Compound & Space group & Case & Functional & Remark & Result & experiment \\
\hline
HfCuSn & P63mc & +1% uniaxial strain along [1-100] & r2SCAN+SOC & - & near-Fermi-level density of states (DOS, window half-width ≈ 0.2 eV) 0.347 states/eV per atom & - \\
rhombohedral LaNiZnAl & R3m, No. 160 & - & PET-OMat-S (machine-learned potential) & - & lowest ω_opt(Γ) (< 0 if imaginary) 107.2 cm^-1 & - \\
MgZrZn & P4/nmm & - & HISS & - & lowest ω_opt(Γ) (< 0 if imaginary) 89.68 cm^-1 & - \\
hexagonal LuAuO2 & P63/mmc, No. 194 & - & r2SCAN+rVV10 & - & formation energy from the elements -2.45 eV/atom & - \\
monoclinic YScO3 & P21/m, No. 11 & - & PET-OMat-S (machine-learned potential) & - & volume 13.9 Å³ per atom & - \\
Zr3PtCu2Zn3 & P-62m & - & r²SCAN & doubtful: it relaxed to a cell whose proportions differ from the given one's by over 8% & formation energy from the elements -0.45 eV/atom & - \\
cubic Cs2KMoI6 & Fm-3m, No. 225 & - & DD-r2SCANH & - & magnetic moment per atom 0.30 μB per atom & - \\
trigonal LaAu2AgZn2 & P-3m1, No. 164 & on the lattice of SrAu2AgZn2 & GGA-PBEsol & - & ρλ along the c-axis 17.36 10⁻¹⁶ Ω m² & - \\
rhombohedral MnSnF6 & R-3, No. 148 & - & r²SCAN & not the ground state; doubtful: two programs disagree under PBEsol & volume 14.5 Å³ per atom & volume 14.93 Å³/atom (diffraction) \\
tetragonal Li2NaTaS4 & P-42m, No. 111 & +3% biaxial strain in the (001) plane & r²SCAN & - & lowest ω_opt(Γ) (< 0 if imaginary) 65.65 cm^-1; relative permittivity ε_r (electronic contribution, averaged over directions) 2.537; long-wavelength index of refraction (isotropic average) 1.593; signed birefringence (n_ε − n_ω) -0.076 & - \\
zinc-blende HgSe & F-43m, No. 216 & -1% biaxial strain in the (111) plane & r²SCAN & - & lowest ω_opt(Γ) (< 0 if imaginary) 118.5 cm^-1 & - \\
zinc-blende CdS & - & +0.8% uniaxial strain along [111] & HSE & - & calculated band gap 1.78 eV & unstrained CdS (sphalerite, F-43m): band gap 2.42 eV (298 K) \\
tetragonal MoCr7 & I4/mmm, No. 139 & +2% biaxial strain in the (001) plane & r²SCAN & - & lattice parameter along the a axis 4.149 angstrom; cell parameter along the c axis 11.39 angstrom; mass density 7.785 g/cm^3; mean NN distance 2.501 angstrom; d_min(Mo–first shell) 2.535 angstrom; first-shell Mo bond distance (max.) 2.535 angstrom & - \\
Al2CS & P-4m2 & - & MS2 & - & formation energy from the elements -0.64 eV/atom & - \\
BaMg2AgGe & I4mm & - & vdW-DF-C09 & doubtful: it includes the strain energy of another functional's geometry & formation energy from the elements -0.43 eV/atom & - \\
tetragonal Ba2OPo & P4/nmm, No. 129 & - & GGA-PBEsol & without LO-TO splitting & highest optical phonon frequency at Γ 366 cm^-1 & - \\